First-principles data

Ca(OH)₂ in P3̄m1, no. 164 | B3LYP | calculated minimum direct energy gap 6.07 eV
orthorhombic LiGaS₂, geometry: r2SCAN | QSGW | calculated minimum direct energy gap 5.51 eV; vs observed: band gap 3.93 eV (300 K, optical absorption)
Heusler Ni2VSn in Fm-3m | r2SCAN+rVV10 | atomisation energy per atom 4.71 eV/atom
rhombohedral Bi2Te3 in R-3m | PBEsol | rigidity modulus μ of the isotropic aggregate 21.5 GPa | E_iso 53.3 GPa | isotropic Poisson ratio ν 0.237 | elastic modulus C11 72.3 GPa | elastic modulus C12 18.4 GPa | elastic modulus C13 23.1 GPa; vs observed: shear modulus 18 GPa (polycrystal, 300 K, resonant ultrasound), Young's modulus 32.4 GPa (single crystal, bulk, nanoindentation), C11 68.47 GPa (single crystal, 300 K, sound velocity), C12 21.8 GPa (280 K, ultrasound), C13 27.04 GPa (single crystal, 300 K)
chalcopyrite MnGeAs₂ | LDA (remark: in its own antiferromagnetic order) | magnetization M 0.00 Bohr magnetons per atom
1T-TiS2 in P-3m1 | revTPSS | lattice parameter a 3.391 Å | c 5.947 Å; vs observed: a = 3.408, c = 5.699 Å (hexagonal layered, powder)
C54-TiSi₂ | PBE | lattice parameter a 4.807 Å | b-axis length 8.260 Å | c 8.567 Å; vs observed: a = 4.8, b = 8.268, c = 8.552 Å (diffraction, on the paper's own axes)
chromium boride (Cr₃B₄) in Immm, no. 71 | LAK | lattice parameter a 2.933 Å | b-axis length 3.131 Å | c 12.978 Å; vs observed: a = 2.952, b = 2.986, c = 13.02 Å (diffraction, on the paper's own axes)
NaLuS2 in R-3m | HSE06+D3 | calculated energy band gap 3.13 eV
Na2Mg(CO3)2 in R-3 | vdW-DF3-opt2 | elastic modulus C33 104 GPa | elastic modulus C44 24.5 GPa | elastic modulus C66 65.8 GPa
olivine LiFePO₄, r2SCAN+U relaxed structure | B3LYP | calculated minimum direct energy gap 4.10 eV
A15 Nb₃Au | MS2 | site-resolved spin magnetic moment of Nb 0.00 Bohr magnetons